| crystal | symmetry | observed | functional | volume [Å³ per atom] |
|---|---|---|---|---|
| PSb4Te7 | P-3m1 | - | rev-vdW-DF2 | 31 |
| intermetallic Ag13Cd3 | Amm2 | - | r²SCAN+D4 | 18 |
| intermetallic PtPb2 | I4/mcm | - | r²SCAN | 24 |
| V5S4 | I4/m | volume 14.47 Å³/atom (diffraction) | PBEsol | 14 |
| silver copper chloride (Ag3CuCl4) | Pmn2_1 | - | r²SCAN+rVV10 | 22 |
| lanthanum gold silicide (LaAu3Si2) | C2/m | - | r²SCAN | 20 |
| alpha-MnNaO2 | - | volume 10.70 Å³/atom (diffraction) | r²SCAN+U | 11 |
| V3MoO6 | R3 | - | r²SCAN+U | 11 |